We ran LDA on MgNiTe4 (P21/c) and found that its density of electronic states g(E) within roughly 0.4 eV on either side of the Fermi level is 0.514 states/eV per atom. We ran PET-OMAD-S+D3(BJ) (machine-learned potential) on antifluorite dilithium selenide (Fm$\bar{3}$m, cubic) and found that its B$_{0}$ is 37 GPa. We ran LAK on ScInN$_{2}$ (P3m1, trigonal) (remark: doubtful) and found that its m$_{h}$* (harmonic average over directions) is 1.250 m₀. We ran GGA-PBEsol on K$_{2}$AuSbCl$_{6}$ (Fm$\bar{3}$m, cubic) and found that its volume is 29 Å^3/atom. When BP (R-3m) is calculated with LDA, the elastic stiffness coefficient c$_{33}$ is 417.2 GPa and the elastic stiffness coefficient c$_{44}$ is 144.6 GPa. We ran GGA-PBE on TaNbCN (P3m1, trigonal) ((0001) biaxial strain, ε = -0.5%) and found that its length of lattice vector a is 3.020 Å, its c-axis length is 5.512 Å, its density is 11.44 g cm⁻³, its mean nearest-neighbour distance is 2.211 Å, its minimum first-shell coordination distance d$_{min}$ of C is 2.201 Å and its maximum first-shell bond length around carbon is 2.204 Å. When In$_{3}$GaSe$_{3}$S (P3m1, trigonal) ((0001) biaxial strain, ε = -0.5%) is calculated with LDA (remark: doubtful: the gap is so narrow that the bands may be inverted), the average electron effective mass is 0.07 m₀. When CdS (cadmium monosulfide) (F$\bar{4}$3m, cubic) (constrained to the CdSe lattice) is calculated with SevenNet-l3i5 (machine-learned potential), the B$_{0}$ is 27 GPa. In the lab, unstrained CdS (P63mc) shows a bulk modulus of 62 GPa. We ran HSE06 on ZrPtS$_{2}$Se$_{2}$ (P3m1, trigonal) (sheared by +2.25% between the [0001] and [1$\bar{1}$00] axes) and found that its calculated minimum vertical band gap is 1.184 eV. When K$_{10}$N$_{3}$I (P$\bar{6}$m2, hexagonal) (+2.4% uniaxial strain parallel to [0001]) is calculated with revPBE, the elastic strain energy is 1.367 meV atom⁻¹ and the uniaxial stress (+ tensile, − compressive) is 0.452 GPa. We ran GGA-PBEsol on CaMgZn$_{4}$As$_{4}$ (P2/m, monoclinic) ((001) biaxial strain, ε = -2.4%) and found that its calculated band gap E$_{g}$ is 0.0 eV. We ran GGA-PBE on Zr$_{3}$Te$_{2}$S (R32, rhombohedral) ((0001) biaxial strain, ε = +1.6%) and found that its volume is 23 Å^3/atom. When SnSi2 (P3m1) is calculated with PBEsol0, the calculated minimum vertical band gap is 1.124 eV. When B1 rubidium iodide (P = 3 GPa) is calculated with r²SCAN, the m$_{h}$* (harmonic average over directions) is 0.923 m₀. We ran SevenNet-0 (machine-learned potential) on KLaTiNbO6 (F-43m) and found that its heat of formation is -2.9 eV atom⁻¹. We ran r²SCAN on HfNbV$_{2}$O$_{8}$ (P2, monoclinic) (non-spin-polarized) (remark: doubtful) and found that its density of electronic states g(E) within roughly 0.4 eV on either side of the Fermi level is 0.759 states/eV per atom.